DFT results

HSEsol+SOC run on HfInPd₂ [P4/mmm], +1.6% (001) biaxial strain finished: theoretical band gap = 0.00 eV; vs measured: unstrained HfInPd2 (Heusler, Fm-3m): band gap = 0 eV (a metal, no gap)
PBEsol run on Al₂MgO₄ [R3m], uniaxial [11-20] strain of -3.6% finished: theoretical band gap = 4.60 eV
vdW-DF2 run on beta-GaS, at 1 GPa finished: theoretical band gap = 1.61 eV; vs measured: GaS (beta polytype, hexagonal, P63/mmc) at ambient pressure: band gap = 2.53 eV (300 K, photomodulated reflectance)
HSE12 run on C₆H₃F₃ [C2/c] finished: theoretical band gap = 5.94 eV
HSE06 run on BiLaO₂Te [P2₁/m] finished: theoretical band gap = 2.13 eV
r2SCAN run on ScBiSe3 [P21/m] finished: theoretical band gap = 1.23 eV
r2SCAN run on Al₄As₃GaN₂ [I-4m2], lattice parameters set to InAl₄N₂As₃ values finished: theoretical band gap = 0.00 eV
rMS-RPBEl run on Cr₂Nb₆Sn [Imm2] finished: theoretical band gap = 0.00 eV
r2SCAN+rVV10+SOC run on H₈N₂S₂Si₄ [C2/c] finished: theoretical band gap = 3.38 eV
HSE06 run on Au₃Sn [I4/mmm] finished: theoretical band gap = 0.00 eV
PBEsol run on CrRh₂Se₄ [C2/m], moments aligned ↑↑↓ finished: theoretical band gap = 0.00 eV
PBEsol run on Al₃As₄In₅Sb₄ [R3m] finished: theoretical band gap = 0.00 eV
HSE06 run on HgZnSeTe [Pmm2], on the lattice of CdZnSeTe finished: theoretical band gap = 0.73 eV
HSE06 run on Cd₂K₂PbTe₄ [C2/m] finished: theoretical band gap = 1.78 eV
HSE06 run on LaMnNP [P4/nmm], ↑↓↑↓ spin stacking of (001) planes finished: theoretical band gap = 0.00 eV
PBEsol run on V5S4 [I4/m], +2.4% biaxial strain in the (100) plane, other dimensions held finished: theoretical band gap = 0.00 eV
r2SCAN run on MoS₂ [P-6m2] finished: theoretical band gap = 1.19 eV
rev-vdW-DF2 run on ClFO₂ [Cc] finished: theoretical band gap = 3.43 eV
PBEsol run on AlGaS₂Te [Pmm2], shear strain of +1.5% between the [100] and [001] directions finished: theoretical band gap = 2.15 eV
HSE06 run on Sc3InGa2Al4Sb10 [C2] finished: theoretical band gap = 1.13 eV
PBEsol+D3(BJ) run on wurtzite-stannite Cu₂S₄SnZn (remark: doubtful: the gap is so narrow that the bands may be crossed or inverted) finished: theoretical band gap = 0.13 eV
HSE06@PBE run on Ba2LaSbO6 [R-3], -1% biaxial strain in the (0001) plane finished: theoretical band gap = 6.03 eV
r2SCAN run on CSSc₂ [P-4m2] finished: theoretical band gap = 0.00 eV
LDA run on O₁₂PbSnW₂Zn₂ [P-3], lattice parameters set to Zn₂SnGeW₂O₁₂ values finished: theoretical band gap = 1.62 eV
DD-PBE0 run on O₂TeY₂ [I4/mmm], +2% biaxial (110) strain at constant perpendicular cell length finished: theoretical band gap = 1.83 eV
HSE06 run on AlPbY₄Zn₄ [P4/m] finished: theoretical band gap = 0.00 eV
HSE03 run on FOTi [P4₁2₁2], lattice parameters set to VOF values finished: theoretical band gap = 1.95 eV
HSE06 run on As₂Ba₃BiNa₃ [P-62m], at 1.5 GPa finished: theoretical band gap = 1.37 eV
HSE06 run on Sc3HfAg4 [P4/mmm] finished: theoretical band gap = 0.00 eV
WC run on ZnGaNO [Pca21], -3% uniaxial strain along [100] finished: theoretical band gap = 1.26 eV
LDA run on In₇N₄PSb₂ [R3m] finished: theoretical band gap = 0.00 eV
WC run on O₂Si [P2₁2₁2₁] finished: theoretical band gap = 5.81 eV; vs measured: O2Si (amorphous, fused silica): band gap = 9.0 eV (298 K)